Simulation summary

Ruddlesden-Popper MoSr<sub>2</sub>O<sub>4</sub>
functional: PBEsol
volume: 13.8 Å³ per atom

Cs2Ni3P2I2 (Fmm2), at 1 GPa
functional: PET-OMAD-S+D3(BJ) (machine-learned potential)
remark: doubtful: it relaxed to a cell whose proportions differ from the given one's by over 8%
volume: 24.3 Å³ per atom

Ge<sub>2</sub>As<sub>2</sub>Te<sub>5</sub> (#164), +1.2% (0001) biaxial strain
functional: LDA
volume: 26.2 Å³ per atom

ordered Cd<sub>0.5</sub>Zn<sub>0.5</sub>SnO<sub>3</sub> (#146), -1% uniaxial deformation along [11-20]
functional: r2SCAN
volume: 12.2 Å³ per atom

ZnMg<sub>2</sub>O<sub>3</sub> (#164), +2% (0001) biaxial strain
functional: rigid-ion Morse (force field)
volume: 9.6 Å³ per atom

quartz (SiO<sub>2</sub>) (#154), +0.5% (0001) biaxial strain
functional: LAK
volume: 12.6 Å³ per atom
experiment: unstrained SiO2 (P3121): volume 12.56 Å³/atom (diffraction)

LiInO (#123), -0.75% (001) biaxial strain
functional: LDA
volume: 12.4 Å³ per atom

BiKTe<sub>2</sub> (#166)
functional: MACE-MPA-0 (machine-learned potential)
volume: 37.8 Å³ per atom

CuNiCo (#156), -2.4% uniaxial deformation along [11-20]
functional: MACE-MPA-0 (machine-learned potential)
volume: 11.1 Å³ per atom

PbSi<sub>4</sub>C<sub>3</sub>Ge<sub>2</sub> (#160)
functional: GFN1-xTB (tight binding)
volume: 16.1 Å³ per atom

Sn<sub>4</sub>C<sub>3</sub>Ge (#115)
functional: PET-OMAD-S (machine-learned potential)
volume: 18.6 Å³ per atom

NbWSSe<sub>3</sub> (#156)
functional: r2SCAN+D3(BJ)
volume: 20.6 Å³ per atom

WTiO<sub>5</sub> (#6), -2% (001) biaxial strain
functional: PBEsol
volume: 11.6 Å³ per atom

Fe<sub>4</sub>ScSi<sub>2</sub> (#136)
functional: PBE
volume: 12.7 Å³ per atom

TiMoSi2 (P21/m), -1.2% uniaxial strain along [001]
functional: PBEsol
volume: 14.1 Å³ per atom

AlScO3 (P3m1)
functional: LDA
volume: 10.6 Å³ per atom
experiment: AlScO3 (Pnma): volume 9.30 Å³/atom (283 K, diffraction)